DFT results

r2SCAN predicts that ZnAlSbTe (space group R3m) has a lowest Γ-point phonon frequency excluding acoustic modes (imaginary reported as negative) of 48.40 cm-1, an isotropic average of the lattice thermal conductivity tensor at room temperature of 16.11 W/m-K, a lattice thermal conductivity κ⊥ (normal to c) at room temperature of 16.38 W/m-K, a κL along the c axis at room temperature of 15.55 W/m-K and a mean κ_lat of the monoisotopic crystal at room temperature of 16.76 W/m-K. Experimentally, LiIO3 (P63) has a thermal conductivity of 0.65 W/(m K) (along c, 300 K), a thermal conductivity of 1.27 W/(m K) (α, single crystal, in the basal plane) and a thermal conductivity of 0.65 W/(m K) (α, single crystal, along c). r2SCAN predicts that hexagonal LiIO3 has a lowest Γ-point phonon frequency excluding acoustic modes (imaginary reported as negative) of 95.94 cm-1, an isotropic average of the lattice thermal conductivity tensor at room temperature of 2.220 W/m-K, a lattice thermal conductivity κ⊥ (normal to c) at room temperature of 2.151 W/m-K, a κL along the c axis at room temperature of 2.358 W/m-K and a mean κ_lat of the monoisotopic crystal at room temperature of 2.224 W/m-K. WC predicts that BaLu2Ag3 (space group P4/mmm) has a N(E) within ~0.2 eV of EF of 0.627 states/eV per atom. PBEsol+DMFT gives Sr8RuRh3 (space group Pm-3m) a calculated band gap of 0.00 eV. SevenNet-l3i5 (machine-learned potential) gives Ga2Al3P3N2 (space group R3m) a V/N of 16.6 Å^3/atom. r2SCAN predicts that hexagonal-diamond Ge (+1.6% biaxial strain parallel to (0001)) has an elastic strain energy of 5.701 meV atom⁻¹ and an average in-plane stress (σxx + σyy)/2 (tensile > 0) of 2.670 GPa. Experimentally, ZrO2 (P21/c) has a volume of 11.74 Å³/atom (diffraction). r2SCAN+D3(BJ) predicts that ZrO2 (space group R-3m) has a V/N of 12.6 Å^3/atom. Experimentally, MgSe (Fm-3m) has a bulk modulus of 62.8 GPa (powder, energy-dispersive X-ray diffraction under pressure). PET-OMAD-S (machine-learned potential) gives NiAs-type MgSe (space group P63/mmc) an incompressibility of 62 GPa. PET-OMat-S (machine-learned potential) gives ordered Ga0.5Al0.5N (space group R-3m) (uniaxially strained by +2.4% along [11-20], zero transverse strain) an elastic strain energy of 7.452 meV atom⁻¹ and a uniaxial stress (+ tensile, − compressive) of 10.69 GPa. HSE06 predicts that HgO2 (space group Pa-3) (at 5 GPa) (remark: without LO-TO splitting) has a top zone-centre optical mode of 943 cm-1. DD-RSH-CAM gives RbTaOIBr3 (space group P1) a calculated band gap of 3.09 eV. MACE-MPA-0 (machine-learned potential) gives MgPt2Ni (space group Cmmm) ([010]–[100] shear strain: +4.5%) a lowest Γ-point phonon frequency excluding acoustic modes (imaginary reported as negative) of 59.25 cm-1. r2SCAN+rVV10 predicts that W2AlNi (space group Pmm2) has a V/N of 14.2 Å^3/atom. PBEsol predicts that FrCs3I4 (space group Cmmm) (at the lattice parameters of FrCs3Br4) (remark: without LO-TO splitting) has a top zone-centre optical mode of 98 cm-1. r2SCAN+rVV10 gives TiSeTe (space group C2/m) (on the lattice of HfSeTe) a mean nearest-neighbour distance of 2.657 angstrom and a ⟨d⟩ from the Ti site to its 6 NNs of 2.709 angstrom. LDA predicts that Ta2HfSi2C5 (space group P3m1) has a N(E) within ~0.2 eV of EF of 0.302 states/eV per atom.